DFT results

| crystal | symmetry | functional | calculated band-gap energy (incl. SOC) [eV] | expt. |
|---|---|---|---|---|
| AgScSbS4 | Imma | hybrid DFT (HSE06) | 0.00 | - |
| LaNiRhSnAs | P4/nmm | DFT (r2SCAN) | 0.00 | - |
| Ni6AuZnN2 | Fm-3m | DFT (r2SCAN) | 0.00 | - |
| Na2CeAu2Se4 | C2/m | DFT (r2SCAN) | 0.00 | - |
| Co2CrTe6 | R3 | DFT (r2SCAN) | 0.00 | - |
| TiTe2 | R-3m | hybrid DFT (HSE06) | 0.00 | TiTe2 (P-3m1): band gap = 0 eV (metallic, no gap) |
| IrCu4Zn | Cmmm | DFT (r2SCAN) | 0.00 | - |
| ScRhPtCu | F-43m | DFT (r2SCAN) | 0.00 | - |
| Pd3Pt2Sb | Cmmm | DFT (r2SCAN) | 0.00 | - |
| Cs3IBr | P2_1/m | r2SCAN+rVV10 | 0.00 | - |
| Sr6Bi3O | Cmc21 | r2SCAN+rVV10 | 0.00 | - |
| SrRhBi | P2_1/c | hybrid DFT (HSE06) | 0.00 | - |
| Mg2GaBi | P4/mmm | DFT (r2SCAN) | 0.00 | - |
| Pd2GaBi | Pmmn | hybrid DFT (HSE06) | 0.00 | - |
| SbAs | R3m | hybrid DFT (HSE06) | 0.00 | band gap = 0 eV (metallic, no gap) |
| AuIn2S | R-3m | DFT (r2SCAN) | 0.00 | - |
| LaPdSn2 | P2_1/m | DFT (r2SCAN) | 0.00 | - |
| Ce2OsPt3Si4 | P-4m2 | DFT (r2SCAN) | 0.00 | - |
| SrAt3 | P2_1/m | hybrid DFT (HSE06) | 0.00 | - |
| BiPtTeO6 | P-31c | hybrid DFT (HSE06) | 0.00 | - |
| Au6In2Sn | C2/m | DFT (r2SCAN) | 0.00 | - |
| AuTaS2 | P-6m2 | DFT (r2SCAN) | 0.00 | - |
| ZrNbW14 | Cmmm | DFT (r2SCAN) | 0.00 | - |
| Pd8AsTe2 | C2/m | DFT (r2SCAN) | 0.00 | - |